Compound; Space group; System; Functional; Remark; Result; expt.
Fe4PtNi3; P4/mmm; -; PET-OMat-S (machine-learned potential); -; "elastic stiffness c44 119.9 GPa; ν (Hill average) 0.279; longitudinal sound speed in the polycrystalline material 5.247 km s⁻¹; S-wave velocity of the polycrystalline material 2.903 km s⁻¹; Debye characteristic temperature from elastic data 421.6 K"; -
Hf2TiC3; P-3m1, #164; -; PET-OMAD-S (machine-learned potential); -; elastic stiffness c44 184.3 GPa; -
Ni5Ge2Al3; P4/mmm, #123; -; PET-OMat-S (machine-learned potential); -; elastic stiffness c44 18.32 GPa; -
YAlO3; R-3c; -; MACE-MPA-0+D3(BJ) (machine-learned potential); doubtful: the cell is unstable against strain in DFT; elastic stiffness c44 121.8 GPa; -
Hg2SeTe; P3m1; -; LDA; doubtful; "elastic stiffness c44 11.37 GPa; ν (Hill average) 0.386; longitudinal sound speed in the polycrystalline material 2.882 km s⁻¹; S-wave velocity of the polycrystalline material 1.244 km s⁻¹; Debye characteristic temperature from elastic data 133.5 K"; -
Sn2Si4C3Ge3; P3m1, #156; -; PET-OMAD-S (machine-learned potential); -; "elastic stiffness c44 45.31 GPa; ν (Hill average) 0.271; empirically predicted hardness HV 8.287 GPa; longitudinal sound speed in the polycrystalline material 6.019 km s⁻¹; S-wave velocity of the polycrystalline material 3.373 km s⁻¹; Debye characteristic temperature from elastic data 432.0 K"; -
CuAu-ordered CuInSe2; -; under 2 GPa pressure; PET-MAD-S 1.6 (machine-learned potential); -; "elastic stiffness c44 29.46 GPa; ν (Hill average) 0.365; longitudinal sound speed in the polycrystalline material 4.035 km s⁻¹; S-wave velocity of the polycrystalline material 1.862 km s⁻¹; Debye characteristic temperature from elastic data 217.1 K"; "CuInSe2 (I-42d) at ambient pressure: Poisson's ratio = 0.35 (polycrystal, 295 K, from pulse-echo speeds of sound), longitudinal speed of sound = 4.143 km/s (polycrystal, 295 K, ultrasonic pulse-echo), Debye temperature = 222 K (calorimetric, low-temperature heat capacity); CuInSe2 (diamond-like, I-42d) at ambient pressure: transverse speed of sound = 2.1 km/s (literature experiment)"
SrMg2Bi2; P-3m1, #164; -; PET-MAD-S 1.6 (machine-learned potential); -; elastic stiffness c44 23.71 GPa; -
Ti2CoCu; P4mm, #99; -; EAM (force field); -; "elastic stiffness c44 79.81 GPa; ν (Hill average) 0.370; longitudinal sound speed in the polycrystalline material 5.118 km s⁻¹; S-wave velocity of the polycrystalline material 2.325 km s⁻¹; Debye characteristic temperature from elastic data 319.9 K"; -
NbP; I4_1md, #109; -; PET-OMAD-S (machine-learned potential); -; "elastic stiffness c44 91.16 GPa; ν (Hill average) 0.276; longitudinal sound speed in the polycrystalline material 6.752 km s⁻¹; S-wave velocity of the polycrystalline material 3.757 km s⁻¹; Debye characteristic temperature from elastic data 498.8 K"; C44 = 109 GPa (tetragonal non-centrosymmetric, single crystal, 77 K, ultrasound pulse-echo)
wurtzite AlN; P6_3mc, #186; -; PET-OMat-S (machine-learned potential); -; "elastic stiffness c44 110.5 GPa; ν (Hill average) 0.233; empirically predicted hardness HV 18.59 GPa; longitudinal sound speed in the polycrystalline material 10.51 km s⁻¹; S-wave velocity of the polycrystalline material 6.202 km s⁻¹; Debye characteristic temperature from elastic data 930.3 K"; C44 = 125 GPa (wurtzite, 298 K), Poisson's ratio = 0.25 (ceramic, 298 K), Knoop hardness = 1230 kgf/mm², or 12.06 GPa (100 g load), longitudinal speed of sound = 10.45 km/s (ceramic, sintered, 1-2% porosity, typical value), transverse speed of sound = 6.396 km/s (single crystal, average of measured single-crystal elastic constants), Debye temperature = 966 K (single crystal, from elastic constants, average of measured single-crystal elastic constants)
NaBiZr2O6; R3, #146; -; MACE-MPA-0 (machine-learned potential); -; "elastic stiffness c44 51.26 GPa; ν (Hill average) 0.281; longitudinal sound speed in the polycrystalline material 5.590 km s⁻¹; S-wave velocity of the polycrystalline material 3.084 km s⁻¹; Debye characteristic temperature from elastic data 422.2 K"; -